ordered Ge0.75Si0.25 in P-6m2, uniaxial [0001] strain of -2%
functional: PET-OMAD-S (machine-learned potential)
average volume per atom: 21.7 Å3/atom

KMgSb in P4/nmm, biaxial ε_∥ = -1.5%, (110) plane
functional: PBE
average volume per atom: 32.2 Å3/atom
measured: unstrained KMgSb (P4/nmm): volume 31.65 Å³/atom (diffraction)

BaCaTi2O6 in Amm2
functional: rigid-ion Morse (force field)
remark: doubtful: it relaxed to a cell whose proportions differ from the given one's by over 8%
average volume per atom: 12.1 Å3/atom

TiGe2S2O4 in P1
functional: r2SCAN
average volume per atom: 17.8 Å3/atom

GdErV2O8 in I-4m2
functional: PBE
average volume per atom: 13.8 Å3/atom

ordered ZnSe0.25S0.75 in P-43m, at 5 GPa
functional: LDA
average volume per atom: 18.7 Å3/atom

RbTlBi2O4 in C2
functional: PBE
average volume per atom: 23.2 Å3/atom

HfTiMo2CN3 in P3m1, +3.6% uniaxial strain along [1-100]
functional: PBE
average volume per atom: 10.9 Å3/atom

GaAlNAs in P3m1, biaxial ε_∥ = -1%, (0001) plane
functional: PBEsol
average volume per atom: 16.2 Å3/atom

HfTiV2O8 in Cmm2, uniaxial [100] strain of +2.4%
functional: PBE
average volume per atom: 11.0 Å3/atom

YInFe2O6 in R32
functional: SevenNet-0 (machine-learned potential)
average volume per atom: 11.7 Å3/atom

wurtzite GaAs
functional: GFN1-xTB (tight binding)
average volume per atom: 24.1 Å3/atom
measured: GaAs (F-43m): volume 22.59 Å³/atom (diffraction)

PbIrPAs in P3m1
functional: PBEsol
average volume per atom: 23.7 Å3/atom

Si4C3Ge in Amm2, +2% uniaxial strain along [001]
functional: PBEsol
average volume per atom: 12.7 Å3/atom

BiGe2SbTe5 in P3m1
functional: rev-vdW-DF2
average volume per atom: 30.7 Å3/atom

BaSnO2 in P4mm
functional: rev-vdW-DF2
average volume per atom: 18.5 Å3/atom

ordered Mg0.75Zn0.25O in Pm-3m, biaxial ε_∥ = +1.6%, (001) plane
functional: PET-MAD-S 1.6 (machine-learned potential)
average volume per atom: 9.6 Å3/atom

CuPt-ordered Ga0.5Al0.5As
functional: r2SCAN+rVV10
average volume per atom: 22.7 Å3/atom

Zr3Ni3Sb4 in I-43d, at 7.5 GPa
functional: PBEsol
average volume per atom: 17.4 Å3/atom
measured: Zr3Ni3Sb4 (I-43d) at ambient pressure: volume 18.60 Å³/atom (295 K, diffraction)

MgCd2ZnO4 in Cm, at 10 GPa
functional: PET-OMAD-S (machine-learned potential)
average volume per atom: 12.9 Å3/atom

WMo2ReS8 in Pmm2, uniaxial [010] strain of -1.2%
functional: GFN1-xTB (tight binding)
remark: doubtful: it relaxed to a cell whose proportions differ from the given one's by over 8%
average volume per atom: 17.3 Å3/atom

ordered Ge0.2Si0.8 in R3m, uniaxial [11-20] strain of -1.5%
functional: SevenNet-l3i5 (machine-learned potential)
average volume per atom: 20.9 Å3/atom

ordered MoS1.5Se0.5 in P3m1
functional: MACE-MPA-0+D3(BJ) (machine-learned potential)
average volume per atom: 18.3 Å3/atom

ordered WGe0.5Si1.5 in Amm2
functional: PET-OMat-S (machine-learned potential)
average volume per atom: 14.1 Å3/atom